Computed values

Compound	Space group	System	Functional	Result	measured
α-BFO	-	(11-20) biaxial strain, ε = +1%	HSE	theoretical direct band gap 3.615 eV; maximum local spin moment 4.065 Bohr magnetons; strain energy per atom 1.250 meV per atom; mean in-plane stress σ$_∥$ (positive = tensile) 1.562 GPa	unstrained BiFeO3 (R3c): ordered moment = 3.75 μB (for Fe)
CaZrTeO$_6$	P312	-	HSE	theoretical direct band gap 4.876 eV; reciprocal of the direction-averaged inverse hole effective mass 5.533 m0	-
carbon disulphide	P4$_2$/mnm	-	vdW-DF	theoretical direct band gap 2.740 eV	-
C$_{40}$H$_{24}$S$_2$	P-1	at a pressure of 2 GPa	HSE06+D3(BJ)	theoretical direct band gap 1.030 eV	C40H24S2 (P-1): optical gap = 1.81 eV (film, UV-vis absorption onset)
ZnPbP$_2$	Aem2	-	HSE	theoretical direct band gap 0.352 eV	-
calcium indate	Fd-3m	-	HSE	theoretical direct band gap 3.577 eV; shear modulus (VRH average) 43.78 GPa; Young's modulus (Voigt–Reuss–Hill average) 118.9 GPa; C$_{11}$ 172.0 GPa; C$_{12}$ 122.5 GPa; C$_{44}$ 64.13 GPa	CaIn2O4 (Pnma): band gap = 3.2 eV (powder, approximate, RuO2-loaded photocatalyst)
C$_{12}$H$_{10}$Br$_2$ZnN$_2$O$_4$	P-1	lattice fixed to that of C$_{12}$H$_{10}$Cl$_2$ZnN$_2$O$_4$	GW (G0W0 from r2SCAN)	theoretical direct band gap 4.813 eV	-
CaSrSc4O8	P-31m	-	HSE	theoretical direct band gap 4.904 eV	-